Computed values

According to PBEsol, the (101) surface of Zr3Si in P42/n has a work function of 3.6 eV. According to RPBE, the (21$\bar{3}$0) In$_2$Bi surface in P6$_3$/mmc has a work function of 3.8 eV. In experiments on VTe2 (P-3m1), the work function is 4.7 eV (film, 1 layer, (001) face, 300 K, synchrotron photoemission). According to r2SCAN+rVV10, the (20$\bar{1}$) 1T''-vanadium(IV) telluride surface has a work function of 5.2 eV. According to r2SCAN, the (105) surface of Ta4W3 in I4/mmm has a work function of 4.6 eV. At the r2SCAN level, the (001) Zr$_4$NbN$_4$ surface in I4/m shows a work function of 2.9 eV. According to r2SCAN+rVV10, the (11$\bar{2}$3) Zr$_3$O surface in R$\bar{3}$c has a work function of 3.8 eV. At the r2SCAN level, the (210) surface of Fe3Si in Fm-3m shows a work function of 4.3 eV. At the r2SCAN level, the (01$\bar{1}$2) Dy$_2$Rh$_3$Si surface in R$\bar{3}$m shows a work function of 3.7 eV. According to r2SCAN, the (103) Ti$_3$CN$_2$ surface in Immm has a work function of 3.1 eV. According to PBEsol, the (010) V$_2$Al$_5$Ge$_5$ surface in Cmcm has a work function of 4.5 eV. At the r2SCAN level, the (310) Tm$_4$HfN$_5$ surface in I4/m shows a work function of 1.9 eV. At the r2SCAN level, the (201) YPdSn surface in Pnma shows a work function of 3.6 eV. At the r2SCAN+rVV10 level, the (01-12) surface of L11 PdAg in R-3m shows a work function of 4.9 eV. According to r2SCAN, the (100) Ti$_3$Cu$_2$O surface in P4$_1$32 has a work function of 3.8 eV. At the r2SCAN level, the (109) surface of Nb4W5 in I4/mmm shows a work function of 4.7 eV. According to r2SCAN, the (311) ordered Ta$_{2.5}$Nb$_{2.5}$Mo surface in C2/m has a work function of 4.7 eV. According to r2SCAN, the (11$\bar{2}$2) VAl$_5$ surface in P6$_3$22 has a work function of 4.2 eV. At the r2SCAN level, the (012) surface of UMoSi in Pnma shows a work function of 3.7 eV. According to r2SCAN, the (103) BaMnCuAs$_2$ surface in P4/nmm has a work function of 3.8 eV. At the r2SCAN level, the (001) surface of Sc2NbCrC3 in Cmcm (no spin) shows a work function of 3.8 eV. At the r2SCAN level, the (310) surface of Y4ZrN5 in I4/m shows a work function of 1.8 eV. According to r2SCAN, the (010) LaPdIn$_4$ surface in Cmcm has a work function of 4.1 eV. According to r2SCAN, the (321) Zr$_4$TaAl$_3$ surface in I4/mcm has a work function of 4.0 eV. According to r2SCAN, the (032) surface of Zr13Zn2 in P-1 has a work function of 3.9 eV.